## RuIr$_{2}$Zn [P$\bar{6}$m2, hexagonal]
GGA-PBE results
E$_{f}$: -0.08 eV/atom

## SrCoO3 [P42/mnm]
r2SCAN+U results
E$_{f}$: -1.89 eV/atom

## AgFeCl6 [P2/m]
r2SCAN+rVV10 results
E$_{f}$: -0.76 eV/atom

## LaGdCoAlO$_{6}$ [Pc, monoclinic]
r2SCAN+U results
cell volume per atom: 10.7 Å³ per atom

## LiCr2F6 [C2/c]
r2SCAN+U results
volumetric mass density: 3.74 g/cm^3
decomposition energy (negative if stable): 4 meV atom⁻¹

## Mg3OsH6 [P63/mmc]
HSE06 hybrid DFT results
calculated band gap: 1.31 eV

## LaMgNi$_{4}$B$_{4}$ [C2, monoclinic]
r2SCAN meta-GGA results
mismatch between the occupied Ni d states and those of Cu: 0.35 eV

## NaLiFe$_{2}$F$_{6}$ [Pc, monoclinic]
a study of an altermagnet's splitting in HSE06 (with r2SCAN's k-mesh correction) results
remark: from a coarse k-mesh
mean altermagnetic spin-splitting energy calculated with the HSE06 hybrid functional: 0.003 eV

## Nb$_{2}$Te$_{2}$I$_{3}$Cl$_{3}$ [P$\bar{1}$, triclinic]
HSE06 hybrid DFT results
calculated E$_{g}$ (direct): 1.72 eV

## KLiNd2Mo4O16 [C2/c]
r2SCAN+rVV10 results
volumetric mass density: 4.98 g/cm^3
decomposition energy (negative if stable): -13 meV atom⁻¹

## ScVO$_{4}$ (scandium vanadate) [P6$_{4}$22, hexagonal]
GGA-PBE results
E$_{f}$: -2.84 eV/atom

## BaCoMnOS$_{2}$ [P2$_{1}$/m, monoclinic]
HSE06 hybrid DFT results
calculated E$_{g}$ (direct): 3.39 eV

## AgNbO$_{3}$ (silver niobate) [Cmcm, orthorhombic]
HSE06 hybrid DFT results
calculated E$_{g}$ (direct): 2.42 eV
experiment: AgNbO3 (Pbcm): band gap 2.8 eV (polycrystal, UV-vis absorption)

## Cr3MoO8 [P21/c]
r2SCAN+U results
cell volume per atom: 10.1 Å³ per atom

## beta-gadolinium dihydride
GGA-PBE results
magnetic moment per atom: 0.00 μB/atom

## GdRh3Si2 [Imma]
GGA-PBE results
shear modulus of elasticity: 92.4 GPa
Young's modulus of elasticity: 235 GPa

## NaMnO$_{2}$ (sodium manganese dioxide) [Pnma, orthorhombic]
r2SCAN+U+rVV10 results
volumetric mass density: 4.18 g/cm^3
experiment: NaMnO2 (β, Pmmn): density 4.2 g/cm³

## Ni4CuB4 [Immm]
GGA-PBE results
shear modulus of elasticity: 94 GPa
Young's modulus of elasticity: 247 GPa

## Sr$_{2}$CuFeO$_{4}$ [P4/mmm, tetragonal]
r2SCAN+rVV10 results
magnetic moment per atom: 0.00 μB/atom

## ScCr$_{2}$O$_{3}$Cl$_{3}$ [Pmmn, orthorhombic]
r2SCAN+rVV10 results
cell volume per atom: 16.7 Å³ per atom

## Sr$_{2}$FeO$_{4}$ [I4/mmm, tetragonal]
r2SCAN+rVV10 results
remark: the magnetic order is undecided
magnetic moment per atom: 0.54 μB/atom

## RbKCoO3 [P21/m]
r2SCAN+U results
cell volume per atom: 18.9 Å³ per atom

## NaCr$_{2}$Cl$_{6}$ [P1, triclinic]
r2SCAN+U results
calculated E$_{g}$ (direct): 0.27 eV

## BaAg2Ge2 [I4/mmm]
r2SCAN+rVV10 results
E$_{f}$: -0.37 eV/atom

## Ni2InSbO6 [R3]
r2SCAN+U results
volumetric mass density: 6.73 g/cm^3
decomposition energy (negative if stable): 3 meV atom⁻¹

## SrSi$_{2}$O$_{5}$ [Pmn2$_{1}$, orthorhombic]
HSE06 hybrid DFT results
calculated E$_{g}$ (direct): 6.72 eV

## BaSrSnO4 [C2/m]
r2SCAN meta-GGA results
cell volume per atom: 15.6 Å³ per atom

## CeSi$_{2}$ (cerium disilicide) [I4$_{1}$/amd, tetragonal]
BEEF-vdW results
volumetric mass density: 5.44 g/cm^3
density of states at the Fermi level: 1.64 per eV per atom
experiment: density 5.31 g/cm³ (body-centred tetragonal)

## XA-type Fe$_{2}$NiAl
r2SCAN meta-GGA results
E$_{f}$: -0.29 eV/atom

## ScMn8Ge4 [P6/mmm]
r2SCAN meta-GGA results
volumetric mass density: 6.75 g/cm^3
decomposition energy (negative if stable): 144 meV atom⁻¹
cohesive energy E$_{c}$: 3.64 eV/atom
density of states at the Fermi level: 0.41 per eV per atom

## CsNaCrN2 [C2/m]
r2SCAN meta-GGA results
magnetic moment per atom: 0.00 μB/atom

## Nb$_{6}$AuCd [R$\bar{3}$m, rhombohedral], treated as non-magnetic
r2SCAN meta-GGA results
E$_{f}$: 0.03 eV/atom